crystal & symmetry & case & theory & result & measured \\
\hline
defect chalcopyrite cadmium gallium telluride & - & in the CdIn₂Te₄ lattice & GGA-PBE & theoretical E_g 0.83 eV & - \\
NiAs-type titanium arsenide & - & - & DFT-LDA & volume 16.7 Å³/atom & - \\
α-LiAlO2 & R-3m & - & MS2 & volume 7.9 Å³/atom & LiAlO2 (P41212): volume = 10.52 Å³/atom (diffraction) \\
Li3Sb & Fm-3m & -0.8% biaxial strain in the (001) plane & DFT-LDA & volume 16.3 Å³/atom & unstrained Li3Sb (Fm-3m): volume = 17.64 Å³/atom (diffraction) \\
A15 Mo₃Ge & - & - & r²SCAN & theoretical E_g 0.00 eV & band gap = 0 eV (A15, a metal, no gap) \\
B2 cesium bromide & - & - & DFT-LDA & compression modulus 21 GPa & bulk modulus = 15.7 GPa (B2 (CsCl-type)) \\
TiFe & Pm-3m & - & DFT-LDA & elastic constant C44 76.09 GPa; VRH Poisson's ratio 0.303; longitudinal acoustic velocity (polycrystalline average) 7.126 km/s; shear sound speed (polycrystalline) 3.788 km/s; Θ_D (elastic) 550.1 K & C44 = 74.9 GPa (B2 (CsCl type), ultrasonic resonance and velocity), Debye temperature = 529 K (CsCl type, Mossbauer lattice temperature from 78-295 K slope, bare Fe atom mass assumed, 57Fe Mossbauer recoil-free fraction) \\
tetragonal intermetallic TiTaIr₂ & P4/mmm, #123 & - & GGA-PBEsol & ρ 16.87 g cm⁻³; mean nearest-neighbour distance 2.685 Å; lattice parameter along the a axis 2.891 Å; c-axis lattice parameter 7.222 Å; avg. NN distance at the Ir site (14 neighbors) 2.901 Å & - \\
trigonal intermetallic Ag₃Sn & P-3m1, #164 & - & DFT-LDA & volume 18.3 Å³/atom & Ag3Sn (Pmmn): volume = 18.49 Å³/atom (diffraction) \\
hexagonal intermetallic YZnSn & P6₃/mmc, #194 & - & r²SCAN & volume 22.5 Å³/atom & - \\
tetragonal intermetallic CoAl₄ & I4/m, #87 & - & PBE+SOC & D(E) averaged from about 0.2 eV below to about 0.2 eV above E_F 0.465 states/eV per atom & - \\
half-Heusler NiScSb & F-43m, #216 & - & GGA-PBEsol & lowest optical-branch frequency at the BZ center (negative for an imaginary mode) 204.6 cm⁻¹; Tr(κ_L)/3 at 300 K 15.04 W m-1 K-1; isotropic average of the lattice thermal conductivity tensor at 300 K in the absence of isotopic disorder 15.52 W m-1 K-1 & thermal conductivity = 8.1 W/(m K) (295 K, measured total) \\
tetragonal calcium zinc nitride Ca₂ZnN₂ & I4/mmm, #139 & - & HSE06@PBE & theoretical direct band gap 2.040 eV & smallest direct gap = 1.9 eV (crystalline Ca2ZnN2, powder) \\
L12 Ni₃Ge & - & in the Ni₃Si lattice & DFT-LDA & max. atomic spin moment m_s 0.000 μ_B & - \\
YSc3Sb4 & Pm-3m & - & PET-OMAD-S (machine-learned potential) & Hill shear modulus 35.31 GPa; Young's modulus (Voigt–Reuss–Hill average) 90.40 GPa; maximum zone-centre vibrational frequency of the computational cell 207.5 cm⁻¹; energy of mixing ΔE_mix (reference states: YSb and ScSb, both in space group Fm-3m) 27.74 meV/atom; VRH Poisson's ratio 0.280; longitudinal acoustic velocity (polycrystalline average) 4.481 km/s & - \\
hcp magnesium & - & +0.5% equibiaxial strain in (0001) & EAM (force field) & strain energy 0.256 meV/atom; half-trace of the in-plane stress tensor (compression negative) 0.350 GPa & - \\